Rh<sub>6</sub>AgIn<sub>5</sub> in Cmmm, #65 was studied in r²SCAN, where its density ρ equals 11.07 g/cm³, its signed distance to the hull of all other phases (positive above) equals -7 meV atom⁻¹, its cohesion energy equals 4.40 eV atom⁻¹ and its N(E<sub>F</sub>) equals 0.20 per eV per atom. Within r²SCAN, a Lu<sub>3</sub>TaO<sub>7</sub>(110) slab in C222<sub>1</sub>, #20 is found to have a γ<sub>surf</sub> of 1.25 J/m^2. TiIr2 in Cmmm was studied in r²SCAN, where its shear modulus equals 141 GPa and its Young modulus equals 364 GPa. Within r²SCAN, La<sub>2</sub>SbN in P2<sub>1</sub>/m, #11 is found to have a shear modulus of 28 GPa and a Young modulus of 73 GPa. Within r²SCAN, a β-MoB<sub>2</sub>(10-14) slab in R-3m, #166 is found to have a work function of 4.76 eV. ThRu<sub>3</sub>Si<sub>2</sub> in P6/mmm, #191 was studied in GGA-PBEsol, where its bulk modulus B equals 212 GPa. YMgGe in P-62m was studied in DFT-LDA, where its shear modulus equals 45 GPa and its Young modulus equals 112 GPa. a MnTiO<sub>3</sub>-I(10-17) slab was studied in r²SCAN, where its γ<sub>surf</sub> equals 0.94 J/m^2. LiMg<sub>6</sub>InO<sub>8</sub> in P4/mmm, #123 was studied in r²SCAN, where its density ρ equals 4.27 g/cm³ and its cohesion energy equals 5.00 eV atom⁻¹. AgIrS2 in P21/m was studied in r²SCAN, where its magnetic moment per atom equals 0.00 μB per atom. Within r2SCAN+rVV10, Sc5Sb4S in I4/mmm is found to have a volume per atom of 23.7 Å3/atom. Within r2SCAN+rVV10, TlAgTiTe3 in P21/m is found to have an E<sub>surf</sub> for the lowest-energy termination of the most easily formed face of 0.30 J/m^2. Ba<sub>3</sub>SnO<sub>5</sub> in Amm2, #38 was studied in r²SCAN, where its volume per atom equals 17.7 Å3/atom. Within r²SCAN, Sr<sub>8</sub>Y<sub>3</sub>Cu<sub>8</sub>ZrNb<sub>4</sub>O<sub>32</sub> in Cm, #8 is found to have a magnetic moment per atom of 0.00 μB per atom. Within HSE, AgTa<sub>2</sub>Te<sub>4</sub> in Pm, #6 is found to have a formation enthalpy of -0.41 eV atom⁻¹. Within r²SCAN, La2NiBi in Pnma is found to have a density ρ of 7.74 g/cm³, a signed distance to the hull of all other phases (positive above) of 0 meV atom⁻¹, a cohesion energy of 4.49 eV atom⁻¹ and a N(E<sub>F</sub>) of 0.19 per eV per atom. Within r2SCAN+rVV10, the (213) surface of In2SeS2 in I41md is found to have a γ<sub>surf</sub> of 0.58 J/m^2. Within r²SCAN, Nb3Al2C in P4132 is found to have a formation enthalpy of -0.56 eV atom⁻¹. Cd3BeS4 in I-42m was studied in HSE, where its computed VBM–CBM gap equals 2.70 eV. Al<sub>7</sub>Ti<sub>8</sub>NbN<sub>16</sub> in P-1, #2 was studied in r²SCAN, where its bulk modulus B equals 282 GPa. AgGaTeSe in I2<sub>1</sub>2<sub>1</sub>2<sub>1</sub>, #24 was studied in r2SCAN+rVV10, where its density ρ equals 5.85 g/cm³, its signed distance to the hull of all other phases (positive above) equals 14 meV atom⁻¹ and its cohesion energy equals 3.23 eV atom⁻¹. Within r²SCAN, Sr<sub>2</sub>Cu<sub>5</sub>Al<sub>5</sub> in Cmmm, #65 is found to have a shear modulus of 52 GPa and a Young modulus of 130 GPa. Ga2SiSe in I-42d was studied in HSE, where its computed VBM–CBM gap equals 1.76 eV. TlNi<sub>3</sub>S<sub>3</sub> in R-3, #148 was studied in r²SCAN, where its density ρ equals 6.04 g/cm³, its signed distance to the hull of all other phases (positive above) equals 57 meV atom⁻¹, its cohesion energy equals 3.97 eV atom⁻¹ and its N(E<sub>F</sub>) equals 0.62 per eV per atom. Within HSE, Ba<sub>2</sub>SiSe<sub>4</sub> in P2<sub>1</sub>/m, #11 is found to have a computed VBM–CBM gap of 3.27 eV. Within r²SCAN, Ti<sub>6</sub>Sn<sub>2</sub>N in P-3m1, #164 (spin-paired calculation) is found to have a formation enthalpy of -0.76 eV atom⁻¹. Within r²SCAN, Fe<sub>5</sub>GaAl<sub>4</sub> in P4/mmm, #123 is found to have a magnetic moment per atom of 0.00 μB per atom. ZrFe<sub>3</sub>Ge<sub>2</sub> in Pmmn, #59 was studied in a learned potential, on slabs that it relaxed and DFT didn't, where its area-weighted surface energy of the Wulff shape (MLIP-relaxed slabs, no DFT relaxation) equals 1.95 J/m^2, its area fraction of the dominant facet family in the Wulff shape (MLIP-relaxed slabs, no DFT relaxation) equals 46 %, its equilibrium crystal shape (ECS) flatness (slabs relaxed by ML potential, not DFT) equals 1.12, its Wulff shape elongation (MLIP-relaxed slabs, no DFT relaxation) equals 1.01 and its ECS sphericity from MLFF-relaxed slabs without DFT relaxation equals 0.95. Within r2SCAN+D4, NbWS<sub>4</sub> in Pm, #6 is found to have an exfoliation energy of 21.3 meV/Å^2 and an exfoliation energy without dispersion correction of 5.79 meV/Å^2. In the lab, PbS (Fm-3m) shows a band gap of 0.41 eV (powder, diffuse reflectance). Within HSE06+D3, rocksalt PbS is found to have a computed VBM–CBM gap of 0.64 eV. a MnCo(310) slab in Pm-3m, #221 was studied in r²SCAN, where its work function equals 3.97 eV. a Zn<sub>2</sub>GeSiN<sub>4</sub>(001) slab in P2<sub>1</sub>, #4 (against: GaN) was studied in band alignment in G0W0 (on r2SCAN's bands), where its G0W0 ionization potential equals 7.65 eV, its electron affinity χ at the G_0W_0 level equals 3.16 eV, its G₀W₀ CBO vs. GaN equals 0.31 eV, its G0W0 valence band offset (hole barrier) from GaN equals 0.63 eV and its limiting band-offset barrier for carriers from GaN (G₀W₀) equals 0.31 eV.